First-principles data

Within B1WC, MgCd₃Te₃S (Cm) is found to have a computed band gap of 1.82 eV.

Ca₄Au₄Sb₃As (Imm2) was studied in DFT-PBEsol, where its lowest optical phonon at the zone centre (negative if imaginary) equals -53.32 cm⁻¹.

SnSiO4 (P2/c) was studied in r²SCAN+rVV10, where its mean electron mass equals 0.31 m_e.

Within DFT (r2SCAN), Y₆Zn₃AlGa₂ intermetallic (Immm) is found to have a density of states within about 0.4 eV of the Fermi level of 0.561 states/eV per atom, a highest zone-centre vibration of the computed cell of 256.5 cm⁻¹ and an energy of mixing from Y2ZnAl and Y2ZnGa in the Fm-3m structure of -1.293 meV/atom.

Within DFT (r2SCAN), Ga₂AlPAs₂ (P3m1) is found to have a volume of 21.9 Å³/atom.

Within DFT-PBEsol, In₂S₃ (indium sulfide) (C2/c) is found to have a computed band gap of 0.48 eV. When In2S3 (beta, tetragonal, I41/amd) is measured, the band gap is 2.0 eV (single crystal, optical absorption).

YPdAs (yttrium palladium arsenide) (F4̄3m) was studied in DFT-PBEsol, where its energy of formation equals -1.11 eV/atom.

WMoSi₂C₄ (P3m1) (+2% uniaxial strain along [0001]) was studied in hybrid DFT (HSE06), where its computed band gap equals 0.00 eV.

Within PET-OMat-S (machine-learned potential), BaZnCd3 (I4mm) is found to have a lowest optical phonon at the zone centre (negative if imaginary) of 51.95 cm⁻¹.

CoPt₇ intermetallic (Fm3̄m) was studied in PET-OMat-S (machine-learned potential), where its lowest optical phonon at the zone centre (negative if imaginary) equals 60.54 cm⁻¹.

InAl₂P₃ (indium aluminum phosphide) (P3m1) (+1% biaxial strain in the (0001) plane, other dimensions held) was studied in rev-vdW-DF2, where its computed band gap equals 1.35 eV.

RbTaF₆ (rubidium tantalum fluoride) (Fm3̄m) was studied in r²SCAN+D3(BJ)-ATM, where its mean electronic relative permittivity equals 1.665, its long-wavelength refractive index (mean over directions) equals 1.290 and its birefringence (extraordinary less ordinary index) equals 0.000.